* Ti₂SiN [R3̄m], +0.75% biaxial strain in the (11-20) plane: PET-OMat-S (machine-learned potential) volume 13 Å³ per atom
* GdPtBi [F-43m]: DFT-PBEsol lowest optical phonon at the zone centre (negative if imaginary) 110.9 cm⁻¹
* γ-Si3N4 [Fd-3m], +0.8% biaxial strain in the (110) plane: DFT-PBEsol computed band gap 3.1 eV [observed: unstrained Si3N4 (γ, spinel, Fd-3m): band gap = 5.05 eV]
* NiAl₇ [Cmmm], -2% uniaxial strain along [100]: DFT-PBE density of states within about 0.2 eV of the Fermi level 0.389 states/eV per atom, energy relative to the unstrained cell 2.323 meV/atom, uniaxial stress, positive in tension -1.783 GPa
* ReSTe [P6₃mc]: PBE+D3(BJ) volume 20 Å³ per atom [observed: ReSTe (F-43m): volume = 21.19 Å³/atom (diffraction)]
* ordered Ge₁.₅Si₁.₅N₄ [R3], -2.4% biaxial strain in the (0001) plane: HSE06@PBE computed smallest direct gap 4.744 eV
* CdZn₃S₂Se₂ [P3m1]: Stillinger-Weber (force field) elastic constant C44 28.74 GPa, Poisson's ratio (Hill average) 0.312, longitudinal speed of sound in a polycrystal 4.858 km/s, transverse speed of sound in a polycrystal 2.539 km/s, elastic Debye temperature 300.1 K
* Sb2S3 [C2/m]: DFT-HSE06 computed smallest direct gap 1.761 eV [observed: Sb2S3 (Pnma): smallest direct gap = 1.72 eV (single crystal, direct, optical absorption)]
* ZnHgSeTe [Pmm2]: DFT-PBE volume 30 Å³ per atom
* TaRhTe₄, atomically thin sheet: DFT-PBE electron affinity 4.4 eV
* rock-salt YSb [Fm-3m]: DFT-r2SCAN density of states within about 0.2 eV of the Fermi level 0.111 states/eV per atom
* LiRhPtBi [F4̄3m]: PET-OMAD-S (machine-learned potential) energy of formation -0.2 eV per atom
* cubic monostrontium ruthenate [Pm3̄m]: DFT-PBE (remark: doubtful) density of states within about 0.2 eV of the Fermi level 0.548 states/eV per atom, largest spin moment on one atom 1.014 μB [observed: SrRuO3 (Pnma): ordered moment = 1.4 μB (for Ru, neutron powder diffraction)]
* trizinc diantimonide [Pn3̄m]: WC (remark: doubtful) density of states within about 0.2 eV of the Fermi level 0.306 states/eV per atom
* hafnium(IV) sulfide, atomically thin sheet: DFT-PBEsol computed smallest direct gap 2.000 eV
* SnSi₂O₆ [C2], +2.4% biaxial strain in the (010) plane: MACE-MPA-0 (machine-learned potential) volume 16 Å³ per atom